[LDA] Au3AgPb4 (space group R3m, rhombohedral): volume = 22.8 Å³ per atom
[HSE06] Ta2Ru (space group P-3m1, trigonal): volume = 16.2 Å³ per atom
[PBEsol] BaLaFeTaO6 (space group I-4, tetragonal), -0.8% axial strain in the [100] direction: volume = 12.9 Å³ per atom
[r2SCAN] TiNiZn5 (space group P4/mmm), +2.4% biaxial strain in the (001) plane: volume = 14.7 Å³ per atom
[GFN1-xTB (tight binding)] delta′-Ti2N (space group I41/amd, tetragonal): volume = 12.2 Å³ per atom [measured: volume 12.58 Å³/atom (diffraction)]
[r²SCAN+D3(BJ)-ATM] Y4SeS2 (space group R-3m, rhombohedral): volume = 23.9 Å³ per atom
[PBEsol] CaLu2TiP4 (space group P2/m, monoclinic): volume = 19.4 Å³ per atom
[HSE06] ScRuZn5 (space group P4/mmm), +2.4% biaxial strain in the (001) plane: volume = 17.4 Å³ per atom